[DFT-r2SCAN] VTaO5 in Pnma, #62: lattice parameter a = 11.91 angstrom, lattice parameter b = 5.560 angstrom, c = 6.985 angstrom, ρ_calc = 4.477 g cm⁻³, average nearest-neighbor distance = 1.762 angstrom, minimum distance from V to its nearest neighbors = 1.694 angstrom; vs measured: a = 11.86, b = 5.516, c = 6.928 Å (diffraction, on the paper's own axes)
[DFT-PBEsol] GaInSc2O6 in P-6m2, #187: lattice parameter a = 3.402 angstrom, c = 11.87 angstrom, ρ_calc = 5.173 g cm⁻³, average nearest-neighbor distance = 2.028 angstrom